DFT results

HfZr3Sb2P2 [P3m1], (11-20) surface, 5.7 Å film; HSE (remark: doubtful: it includes the strain energy of another functional's geometry); surface energy σ 1.59 J m-2
CdHg2ZnS4 [I-42m]; r²SCAN; formation energy per atom -0.56 eV atom⁻¹
21R-carborundum [R3m]; revM11 (remark: doubtful: the result may have an error that comes from the set-up or the analysis); calculated largest Eg near the Fermi energy 11.95 eV; calculated ε(lowest unoccupied) − ε(highest occupied) 11.95 eV; vs experimental value: band gap 2.86 eV (21R, exciton energy gap, at 4.2 or 6 K)
Sr2SnS3 [C2/c]; SG4 (remark: doubtful: it includes the strain energy of another functional's geometry); formation energy per atom -1.52 eV atom⁻¹
CaScSe2 [R-3m], (10-10) surface, 4.5 Å film; r2SCAN+SOC; work function φ 2.96 eV
Fe2PtNi9 [Cmmm]; GGA-PBEsol; net spin moment 0.94 Bohr magnetons per atom
NiAuSnBi [P3m1], (11-20) surface, 6.3 Å film; r²SCAN; surface energy σ 0.79 J m-2
Hf2TaPt9 [P4/mmm]; vdW-DF3-opt1; electronic density of states near the Fermi level (within about 0.4 eV) 0.644 states/eV per atom
Ba3Mg4La [P4/mmm]; PET-OMAD-S (machine-learned potential); C44 18.46 GPa; polycrystalline Poisson's ratio ν (Hill average) 0.274; polycrystalline longitudinal sound velocity 3.039 km/s; vt (polycrystal) 1.696 km/s; θD from elastic constants 169.6 K
Hf3ZrS5Se3 [P3m1], neutral S-on-Se antisite (site 2 of 3), 36-atom cell, from the pure elements; MACE-MPA-0+D3(BJ) (machine-learned potential); formation enthalpy -0.48 eV
Mo2P3As(0 1 0) surface [Cm], 7.9 Å slab; BEEF-vdW; electronic density of states near the Fermi level (within about 0.2 eV) 0.762 states/eV per atom
WCuAl(0001) surface [P3112], 10.6 Å slab; EAM (force field); surface energy σ 1.53 J m-2
In6N3PAs2 [P31m]; MS-B86bl; electronic density of states near the Fermi level (within about 0.4 eV) 0.140 states/eV per atom
Ra2Sn [Fm-3m]; GGA-PBEsol; lowest zone-centre optic mode frequency (negative when imaginary) 59.10 cm-1
Al5As4Sb [Cm], Si-on-As substitution (Si_As) (site 2 of 2), 1 out of 12; r²SCAN; lattice parameter along the a axis 7.070 Å; cell length b 20.44 Å; c-axis lattice parameter 4.072 Å; average nearest-neighbor distance at the 4-coordinate dopant site 2.428 Å; per-atom volume change ΔV/V0 0.136 %
Na2AgCl3 [Immm]; GGA-PBEsol (remark: doubtful); hole effective mass mh* harmonically averaged over directions 1.389 m₀
B5P2AsSb2 [Imm2], (010) surface, 3.4 Å film; GGA-PBEsol; IP 5.15 eV
SrVO2H [P4/mmm], Mn-on-vanadium substitution (Mn_V), 1 out of 8; r2SCAN-L; electronic density of states near the Fermi level (within about 0.4 eV) 0.302 states/eV per atom; spin polarisation near the Fermi level 87.79 %; total spin moment per cell 17.99 μ_B; maximum spin magnetic moment on a single atom 3.694 μ_B
Cd4Zn3SeTe6 [R3m], Bi-on-Te substitution (Bi_Te) (site 3 of 6), 1 out of 18; r2SCAN+rVV10 (remark: doubtful: it includes the strain energy of another functional's geometry); substitution energy E_sub 2.06 eV
elemental chromium (Cr) [Im-3m], substitutional Be (Be_Cr), 1 out of 32; v2-sregTM; electronic density of states near the Fermi level (within about 0.4 eV) 0.694 states/eV per atom
Pt5Ag(1 1 0) surface [P4/mmm], 3.9 Å slab; HSE (remark: doubtful: it includes the strain energy of another functional's geometry); surface energy σ 1.85 J m-2
MnFeAs [F-43m]; LDA (remark: doubtful: it includes the strain energy of another functional's geometry); formation energy per atom -0.16 eV atom⁻¹
LiCu3MnSe4 [P-43m], Fe-on-Mn substitution (Fe_Mn), 1 out of 4; GGA-PBEsol; electronic density of states near the Fermi level (within about 0.4 eV) 0.409 states/eV per atom; spin polarisation near the Fermi level 79.42 %; total spin moment per cell 13 μ_B; maximum spin magnetic moment on a single atom 3.062 μ_B
BaTiAs2O8 [P-3]; r²SCAN; formation energy per atom -2.31 eV atom⁻¹
BaMg6Al2 [P4/mmm], Au substituting for Mg (14-fold site), 2.08% Au; r2SCAN+SOC; electronic density of states near the Fermi level (within about 0.4 eV) 0.409 states/eV per atom
Ta2Mn [I4/mmm]; GGA-PBEsol; bulk modulus 241 GPa
rhombohedral diarsenic tritelluride, Ir-on-Te substitution (Ir_Te) (6-fold site), 1 out of 21; r2SCAN+rVV10 (remark: doubtful: it includes the strain energy of another functional's geometry); substitution energy E_sub 1.06 eV
In2Al5P4As3 [R3m]; HSE; calculated largest Eg near the Fermi energy 1.389 eV; calculated ε(lowest unoccupied) − ε(highest occupied) 1.389 eV
In4NAs3 [P21], neutral vacancy on the As sublattice (V_As) (site 1 of 3), vs. pure elements, 32 atoms/cell; HSE (remark: doubtful: it includes the strain energy of another functional's geometry); formation enthalpy 1.50 eV
chalcopyrite copper thiogallate; DD-PBE0; calculated largest Eg near the Fermi energy 1.889 eV; calculated ε(lowest unoccupied) − ε(highest occupied) 1.889 eV; vs experimental value: band gap 2.47 eV (295 K, E0(A) transition)
rock-salt columbium carbide, Rh-on-Nb substitution (Rh_Nb), 1 out of 27; LDA; electronic density of states near the Fermi level (within about 0.4 eV) 0.410 states/eV per atom
AuCu3(1 1 0) surface [Pmmm], 8.6 Å slab; GGA-PBEsol; electronic density of states near the Fermi level (within about 0.2 eV) 0.315 states/eV per atom